r2SCAN run on rhombohedral GeSi8C (space group R3m), P = 16 GPa finished: DOS within ~0.2 eV of E_F = 0.078 states/eV per atom
AM05 run on hexagonal ordered Zr2CTe0.5Se0.5 (space group P-6m2) finished: DOS within ~0.2 eV of E_F = 0.216 states/eV per atom
DD-RSH-CAM run on tetragonal rubidium nitride RbN3 (space group P4/mmm), same cell size and shape as CsN3 finished: computed energy gap = 7.20 eV
PBEsol run on orthorhombic VRh2Pt intermetallic (space group Ama2) finished: mean atomic volume = 13.6 Å3/atom
LDA run on chalcopyrite-type CuPN2 (remark: without LO-TO splitting) finished: highest optical phonon frequency at Γ = 991 cm-1
N12 run on orthorhombic potassium sodium gold selenide KNa2AuSe2 (space group Pnnm) finished: computed energy gap = 2.22 eV
r²SCAN+D3(BJ) run on rhombohedral yttrium zirconium nitride Y2ZrN2 (space group R-3m) finished: lowest optical phonon frequency at Γ (imaginary shown as negative) = 107.8 cm-1
HSE06 run on Na3ClBr2 (space group P-3m1), at 0.5 GPa finished: computed direct band gap = 5.558 eV
HSE06 run on cubic ScNiBi intermetallic (space group F-43m), same cell size and shape as YNiBi finished: computed direct band gap = 0.924 eV, largest atomic spin magnetic moment = 0.000 μ_B
PET-OMat-S (machine-learned potential) run on tetragonal Mg3BN3 (space group P4/mmm), uniaxial ε_[001] = +2.4%, ε_⊥ = 0 finished: E_strain = 4.340 meV atom⁻¹, longitudinal stress in uniaxial tension (+) or compression (−) = 5.254 GPa
r2SCAN run on tetragonal RuAgZn2 intermetallic (space group P4/mmm), same cell size and shape as RuCuZn2 finished: ρλ figure of merit for c-axis transport = 17.52 10⁻¹⁶ Ω m²
SCAN run on rhombohedral hafnium niobium carbide HfNbC (space group R3m) finished: DOS within ~0.2 eV of E_F = 0.620 states/eV per atom, Fermi-surface average of v_F = 4.081 10⁵ m/s
PET-OMAD-S (machine-learned potential) run on cubic GaY2Ag intermetallic (space group Fm-3m) finished: mean atomic volume = 22.6 Å3/atom
PBEsol run on monoclinic ordered ZrTe0.75S0.25 (space group Pm) finished: formation energy from the elements = -1.07 eV atom⁻¹
r2SCAN run on CdCN2 (space group I-42d), -0.75% biaxial strain in the (100) plane (remark: without LO-TO splitting) finished: highest optical phonon frequency at Γ = 2078 cm-1
PET-OMAD-S (machine-learned potential) run on orthorhombic PbSi3CGe3 (space group Amm2) finished: lowest optical phonon frequency at Γ (imaginary shown as negative) = 46.92 cm-1
HSE06 run on Sr2MgAg (space group R3m) finished: computed energy gap = 0.00 eV
rigid-ion Morse (force field) run on rhombohedral calcium zinc oxide CaZnO2 (space group R-3m) (remark: doubtful: it relaxed to a cell whose proportions differ from the given one's by over 8%; without LO-TO splitting) finished: highest optical phonon frequency at Γ = 813 cm-1
PBEsol run on YPt (space group P63/mmc) finished: a = 4.353 Å, unit-cell edge length c = 5.573 Å, calculated density = 10.31 g/cm³, mean nearest-neighbor separation = 2.830 Å
r2SCAN run on rhombohedral Cs2K2ZnBi2 intermetallic (space group R-3m) finished: computed energy gap = 0.90 eV
MACE-MPA-0 (machine-learned potential) run on trigonal ordered ZnS0.5Te0.5 (space group P3m1) finished: mean atomic volume = 25.0 Å3/atom
WC run on monoclinic Mg2AgZn2Hg intermetallic (space group C2/m), +2.25% (001) biaxial strain (remark: doubtful) finished: E_strain = 10.35 meV atom⁻¹
LDA run on stannite-type Cu2HgSiTe4, uniaxial strain ε = +1.6% along [100] finished: mean atomic volume = 27.1 Å3/atom
PBEsol run on ZnFeP2O7 (space group P1) finished: mean atomic volume = 11.2 Å3/atom
MACE-MPA-0 (machine-learned potential) run on ZrSiNbN3 (space group P3m1) (remark: without LO-TO splitting) finished: highest optical phonon frequency at Γ = 616 cm-1
optB88-vdW run on orthorhombic SiO2 (space group Pna21) finished: computed direct band gap = 5.713 eV [measured: SiO2 (P42/mnm): optical gap = 8.75 eV (single crystal, 290 K, optical absorption threshold)]
HSE06 run on tetragonal ordered Hf0.5Ti0.5O2 (space group I41md), uniaxial strain ε = +2.4% along [001] finished: computed energy gap = 3.96 eV [measured: Hf0.5Ti0.5O2 (orthorhombic, Pbcn): optical gap = 3.42 eV (film, annealed, indirect allowed transition, XPS Hf:Ti 0.38:0.62, optical absorption)]
HSE06 run on AuIn2 (space group Fm-3m), -0.75% uniaxial strain along [110] (remark: without LO-TO splitting) finished: highest optical phonon frequency at Γ = 119 cm-1
HSE06 run on trigonal Nb6CN2 (space group P-31m) finished: elastic constant C33 = 471.8 GPa, elastic constant C44 = 148.0 GPa, highest Γ-point phonon frequency of the simulation cell = 665.7 cm-1, mixing energy relative to Nb2N and Nb2C in the P-31m structure = -9.638 meV atom⁻¹, ν (Hill average) = 0.296, v_L (polycrystal) = 7.454 km/s
HISS run on MgCuZnCdSe4 (space group I-4) finished: DOS within ~0.4 eV of E_F = 0.479 states/eV per atom, mixing energy relative to MgCuZn2Se4 and MgCuCd2Se4 in the I-42m structure = 2.481 meV atom⁻¹
LDA run on trigonal Ba2SH2 (space group P-3m1), P = 6 GPa finished: computed energy gap = 1.64 eV
vdW-DF-cx run on trigonal magnesium cadmium oxide Mg2CdO3 (space group P-3m1), +0.8% (10-10) biaxial strain finished: computed direct band gap = 2.135 eV